PBE predicts that LiHfIrSn (F-43m) has a formation enthalpy of -0.73 eV atom⁻¹.

PBE predicts that the cesium zinc fluoride CsZn2F5 (Cc, No. 9) has a calculated direct band gap of 3.65 eV.

r²SCAN+U predicts that Ba$_2$PrMoO$_6$ (C2/m) has a formation enthalpy of -2.96 eV atom⁻¹.

r2SCAN predicts that ThIrAl (Pnma) has a net magnetic moment μ of 0.00 Bohr magnetons per atom.

r2SCAN predicts that CuAuSn$_2$ (P-3m1) has a formation enthalpy of -0.08 eV atom⁻¹.

HSEsol predicts that Cs$_2$AgAuBr$_6$ (I4/mmm) has a volume of 33.5 Å3/atom.

HSE06 gives Rb$_3$(OH)$_3$·2H$_2$O (Imm2) a calculated direct band gap of 5.31 eV.

PBE predicts that NaNbO3 (R3c) has a mass density of 4.40 g/cm³, an E$_{hull}$ (compound itself excluded from the hull) of 12 meV/atom and a cohesive energy of 5.99 eV atom⁻¹. In the lab, NaNbO3 (lueshite, Pbcm) shows a density of 4.44 g/cm³.

r2SCAN predicts that Ba3FeO5 (I422) has a net magnetic moment μ of 0.00 Bohr magnetons per atom.

PBE predicts that AgMnTeO6 (C2) has a volume of 12.4 Å3/atom.

r²SCAN+rVV10 predicts that SrPtP (P-6m2) has a mass density of 7.99 g/cm³, an E$_{hull}$ (compound itself excluded from the hull) of 17 meV/atom, a cohesive energy of 5.10 eV atom⁻¹ and a D(E$_F$) of 0.39 per eV per atom.

r²SCAN+rVV10 predicts that Mg3CdSe4 (P-43m) has a mass density of 3.91 g/cm³, an E$_{hull}$ (compound itself excluded from the hull) of 19 meV/atom and a cohesive energy of 3.47 eV atom⁻¹.

PBE predicts that Ti3Zn2 (I4/mmm) has a mass density of 5.69 g/cm³, an E$_{hull}$ (compound itself excluded from the hull) of -7 meV/atom, a cohesive energy of 3.79 eV atom⁻¹ and a D(E$_F$) of 0.85 per eV per atom.

HSE06 gives K$_3$BeF$_5$ (P-43m) a volume of 17.3 Å3/atom. Measurements on K3BeF5 (P4/ncc) find a volume of 15.38 Å³/atom (diffraction).

r²SCAN+rVV10 predicts that Cr$_3$Si$_{11}$O$_{16}$Se$_9$ (R-3m) has a net magnetic moment μ of 0.00 Bohr magnetons per atom.

HSEsol predicts that LiTaO$_2$ (P6$_3$/mmc) has a calculated direct band gap of 2.73 eV, a calculated band-gap energy (incl. SOC) of 2.49 eV, a mass density of 9.86 g/cm³ and an E$_{hull}$ (compound itself excluded from the hull) of -66 meV/atom.

rev-vdW-DF2 gives ordered BrClO (Imma) a mass density of 3.32 g/cm³ and an E$_{hull}$ (compound itself excluded from the hull) of 254 meV/atom.

r²SCAN+rVV10 gives Li$_3$BaCuSe$_3$ (R3m) a mass density of 4.47 g/cm³, an E$_{hull}$ (compound itself excluded from the hull) of 48 meV/atom and a cohesive energy of 3.80 eV atom⁻¹.

r2SCAN predicts that the Sm-Mg-Rh compound SmMg4Rh5 (P4/mmm, No. 123) has a volume of 16.0 Å3/atom.

HSE06 predicts that CoMnF$_6$ (R-3) has a volume of 12.7 Å3/atom.

PBE gives Ta$_4$PtB$_4$ (Pmmn) a formation enthalpy of -0.79 eV atom⁻¹.

HSE06 predicts that Tl$_2$InBSe$_6$ (P1) has a calculated band gap of 1.94 eV.

r2SCAN predicts that K$_3$WN$_3$ (C2/m) has a mass density of 4.01 g/cm³, an E$_{hull}$ (compound itself excluded from the hull) of 74 meV/atom and a cohesive energy of 4.07 eV atom⁻¹.

r2SCAN gives the rubidium titanium fluoride RbTiF3 (Pm-3m, No. 221) a volume of 15.3 Å3/atom.